Simulation summary

Formula & Space group & Case & Method & Volume [Å³ per atom] & measured \\
\hline
Ca₃LaTa₄C₂N₆ & R3̄m & - & DFT-r2SCAN & 13 & - \\
Cu₂HgSiSe₂S₂ & C2 & - & DFT-r2SCAN & 21 & - \\
Li₂Ti₃Pd₂AuInAl₂ & Imm2 & - & DFT-HSE06 & 16 & - \\
tellurium (Te) & Pm3̄m & non-spin-polarized & r2SCAN+rVV10 & 32 & Te (P3221): volume = 33.77 Å³/atom (diffraction) \\
K8Bi3Ta5O24 & Pm-3m & - & DFT-r2SCAN & 13 & - \\
KBiTi₂O₆ & R3 & - & DFT-r2SCAN & 12 & - \\
Al4W3Re2O21 & Pc & - & DFT-r2SCAN & 13 & - \\
cadmium cyanamide (CdCN₂) & P6₃/mmc & - & r2SCAN+D4 & 13 & CdCN2 (R-3m): volume = 13.10 Å³/atom (diffraction) \\
Dy2MgTa2WN6 & Cmcm & - & DFT-r2SCAN & 11 & - \\
BaGe₂As₂ & P4₂mc & - & DFT-r2SCAN & 27 & volume = 26.26 Å³/atom (diffraction) \\
Bi₄Sn₃Te₄ & R3̄m & - & r2SCAN+rVV10 & 33 & - \\
LaFeC₂ & Amm2 & - & DFT-r2SCAN & 14 & - \\
Mg₁₇Ga₁₂ & I4̄3m & - & DFT-r2SCAN & 19 & - \\
Cr3Si-type trimolybdenum silicide & - & - & DFT-r2SCAN & 15 & volume = 14.58 Å³/atom (diffraction) \\
CsPtTe & Pnma & - & DFT-r2SCAN & 36 & - \\
BaSrInSbO₆ & P2₁ & - & DFT-HSE06 & 14 & - \\